PBE run on Ta2O5 (Cmmm), biaxially strained by -1.5% in the (001) plane finished: lattice parameter a = 3.813 angstrom, b-axis length = 12.95 angstrom, c lattice constant = 3.897 angstrom, crystallographic density D_x = 7.625 g cm⁻³, mean nearest-neighbour (NN) spacing = 1.930 angstrom, shortest O–neighbor distance in the first coordination shell = 1.889 angstrom [experiment: unstrained Ta2O5 (rhombic): density 8.2 g/cm³]
LDA run on argutite (GeO2), biaxially strained by +0.8% in the (001) plane finished: lattice parameter a = 4.407 angstrom, c lattice constant = 2.849 angstrom, crystallographic density D_x = 6.281 g cm⁻³, mean nearest-neighbour (NN) spacing = 1.867 angstrom, shortest Ge–neighbor distance in the first coordination shell = 1.867 angstrom, first-shell Ge bond distance (max.) = 1.909 angstrom [experiment: unstrained GeO2 (C4 (rutile) type, P42/mnm): a = 4.4, c = 2.87 Å; unstrained GeO2 (argutite, P42/mnm): density 6.28 g/cm³ (from X-ray cell)]
r²SCAN run on ordered CdSe0.5Te0.5 (P4/mmm), under 1.5 GPa finished: lattice parameter a = 4.138 angstrom, c lattice constant = 5.861 angstrom, crystallographic density D_x = 7.138 g cm⁻³, mean nearest-neighbour (NN) spacing = 2.926 angstrom
r2SCAN+rVV10 run on monoclinic MnSb2S4 (C2/m), +0.75% biaxial strain in the (001) plane finished: lattice parameter a = 12.66 angstrom, b-axis length = 3.830 angstrom, c lattice constant = 14.94 angstrom, crystallographic density D_x = 4.292 g cm⁻³, mean nearest-neighbour (NN) spacing = 2.507 angstrom, shortest Mn–neighbor distance in the first coordination shell = 2.490 angstrom [experiment: MnSb2S4 (C2/m): a = 12.747, b = 3.799, c = 15.106 Å (single crystal, single-crystal X-ray diffraction, on the paper's own axes); unstrained MnSb2S4 (Pnma): density 4.512 g/cm³ (single crystal, 295 K, X-ray density, single-crystal X-ray diffraction)]
PBEsol run on Rh (Fm-3m), at 3 GPa finished: lattice parameter a = 3.771 angstrom, crystallographic density D_x = 12.75 g cm⁻³, mean nearest-neighbour (NN) spacing = 2.666 angstrom, shortest Rh–neighbor distance in the first coordination shell = 2.666 angstrom, first-shell Rh bond distance (max.) = 2.666 angstrom, volume change = -0.981 % [experiment: Rh (cF4, Fm-3m) at ambient pressure: a = 3.804 Å; Rh (fcc, Fm-3m) at ambient pressure: density 12.4 g/cm³ (293 K)]
PBE run on SnAg2Ga (Fm-3m), under 12 GPa finished: lattice parameter a = 6.606 angstrom, crystallographic density D_x = 9.312 g cm⁻³, mean nearest-neighbour (NN) spacing = 2.860 angstrom, avg. NN distance at the Ga site (8 neighbors) = 2.860 angstrom
PBEsol run on SnSbF (P-6m2) finished: lattice parameter a = 4.509 angstrom, c lattice constant = 3.413 angstrom, crystallographic density D_x = 7.169 g cm⁻³, mean nearest-neighbour (NN) spacing = 2.773 angstrom
PBEsol run on AuScSn2O6 (Pmm2), at 5 GPa finished: lattice parameter a = 3.942 angstrom, b-axis length = 8.228 angstrom, c lattice constant = 3.952 angstrom, crystallographic density D_x = 7.453 g cm⁻³, mean nearest-neighbour (NN) spacing = 2.026 angstrom, shortest Au–neighbor distance in the first coordination shell = 2.111 angstrom
PBEsol run on LuFe2O4 (R-3m), spins ferromagnetic finished: lattice parameter a = 3.428 angstrom, c lattice constant = 24.69 angstrom, crystallographic density D_x = 6.952 g cm⁻³, mean nearest-neighbour (NN) spacing = 2.002 angstrom [experiment: LuFe2O4 (R-3m): a = 3.441, c = 25.28 Å (diffraction)]
PBE+D3(BJ) run on ordered W0.5Mo0.5Se2 (P-6m2), biaxially strained by +2.4% in the (0001) plane finished: lattice parameter a = 3.358 angstrom, c lattice constant = 12.64 angstrom, crystallographic density D_x = 8.013 g cm⁻³, mean nearest-neighbour (NN) spacing = 2.548 angstrom, shortest W–neighbor distance in the first coordination shell = 2.551 angstrom, first-shell W bond distance (max.) = 2.551 angstrom
PBEsol run on MnFePtNi9 (Amm2) finished: lattice parameter a = 3.525 angstrom, b-axis length = 5.008 angstrom, c lattice constant = 15.03 angstrom, crystallographic density D_x = 10.44 g cm⁻³, mean nearest-neighbour (NN) spacing = 2.457 angstrom, shortest Ni–neighbor distance in the first coordination shell = 2.437 angstrom
PBE run on GaAl2As3 (P3m1) finished: lattice parameter a = 4.058 angstrom, c lattice constant = 9.934 angstrom, crystallographic density D_x = 4.085 g cm⁻³, mean nearest-neighbour (NN) spacing = 2.482 angstrom
r2SCAN+D3(BJ) run on SrPbBr4 (P4/nmm), under 2 GPa finished: lattice parameter a = 5.561 angstrom, c lattice constant = 11.39 angstrom, crystallographic density D_x = 5.793 g cm⁻³, mean nearest-neighbour (NN) spacing = 2.971 angstrom, shortest Pb–neighbor distance in the first coordination shell = 2.817 angstrom, first-shell Pb bond distance (max.) = 2.936 angstrom
r²SCAN run on TiMo3CN3 (P3m1) finished: lattice parameter a = 2.880 angstrom, c lattice constant = 22.46 angstrom, crystallographic density D_x = 8.021 g cm⁻³, mean nearest-neighbour (NN) spacing = 2.149 angstrom, shortest C–neighbor distance in the first coordination shell = 2.144 angstrom, first-shell C bond distance (max.) = 2.192 angstrom
r²SCAN run on ordered Hf0.25Zr0.5Ti0.25O2 (C222) finished: lattice parameter a = 5.574 angstrom, b-axis length = 10.42 angstrom, c lattice constant = 5.580 angstrom, crystallographic density D_x = 5.502 g cm⁻³, mean nearest-neighbour (NN) spacing = 2.012 angstrom, shortest Hf–neighbor distance in the first coordination shell = 2.070 angstrom
PBEsol run on SiGe (P3m1), at 1 GPa finished: lattice parameter a = 3.907 angstrom, c lattice constant = 12.81 angstrom, crystallographic density D_x = 3.951 g cm⁻³, mean nearest-neighbour (NN) spacing = 2.376 angstrom, shortest Ge–neighbor distance in the first coordination shell = 2.393 angstrom, first-shell Ge bond distance (max.) = 2.458 angstrom
PBEsol run on ordered Mg0.5Cd0.25Hg0.25Te (Cm), biaxially strained by -0.75% in the (001) plane finished: lattice parameter a = 15.08 angstrom, b-axis length = 4.561 angstrom, c lattice constant = 7.958 angstrom, crystallographic density D_x = 5.367 g cm⁻³, mean nearest-neighbour (NN) spacing = 2.787 angstrom, shortest Te–neighbor distance in the first coordination shell = 2.773 angstrom
r²SCAN run on Sc2MgHfO6 (R-3), at 3 GPa finished: lattice parameter a = 5.301 angstrom, c lattice constant = 14.59 angstrom, crystallographic density D_x = 5.452 g cm⁻³, mean nearest-neighbour (NN) spacing = 2.032 angstrom, avg. NN distance at the Mg site (6 neighbors) = 2.098 angstrom
PBEsol run on Si5C3Ge2 (Cm), +1.2% strain applied along the [001] axis finished: lattice parameter a = 12.01 angstrom, b-axis length = 3.153 angstrom, c lattice constant = 8.752 angstrom, crystallographic density D_x = 3.845 g cm⁻³, mean nearest-neighbour (NN) spacing = 2.006 angstrom, shortest C–neighbor distance in the first coordination shell = 1.875 angstrom
r²SCAN run on LiCr3O8 (Pnnm), +2% strain applied along the [001] axis (remark: not the ground state) finished: lattice parameter a = 6.172 angstrom, b-axis length = 8.152 angstrom, c lattice constant = 5.556 angstrom, crystallographic density D_x = 3.456 g cm⁻³, mean nearest-neighbour (NN) spacing = 1.691 angstrom, shortest Cr–neighbor distance in the first coordination shell = 1.572 angstrom
PBE run on KInSe2 (I-42d), biaxially strained by -1% in the (001) plane finished: lattice parameter a = 7.495 angstrom, c lattice constant = 9.853 angstrom, crystallographic density D_x = 3.743 g cm⁻³, mean nearest-neighbour (NN) spacing = 2.785 angstrom, shortest K–neighbor distance in the first coordination shell = 3.278 angstrom, first-shell K bond distance (max.) = 3.278 angstrom
PBE+D3(BJ) run on W3SnS5Se3 (P3m1) finished: lattice parameter a = 3.262 angstrom, c lattice constant = 25.18 angstrom, crystallographic density D_x = 7.636 g cm⁻³, mean nearest-neighbour (NN) spacing = 2.502 angstrom, shortest W–neighbor distance in the first coordination shell = 2.431 angstrom, first-shell W bond distance (max.) = 2.531 angstrom
PBE run on Zr2CN (P-1) finished: lattice parameter a = 3.293 angstrom, b-axis length = 5.700 angstrom, c lattice constant = 5.701 angstrom, crystallographic density D_x = 6.861 g cm⁻³, mean nearest-neighbour (NN) spacing = 2.311 angstrom
PBEsol run on Cs2AuCuO2 (C2/m) finished: lattice parameter a = 10.61 angstrom, b-axis length = 5.840 angstrom, c lattice constant = 5.325 angstrom, crystallographic density D_x = 5.630 g cm⁻³, mean nearest-neighbour (NN) spacing = 2.245 angstrom, lattice angle β of the conventional cell = 93.00 °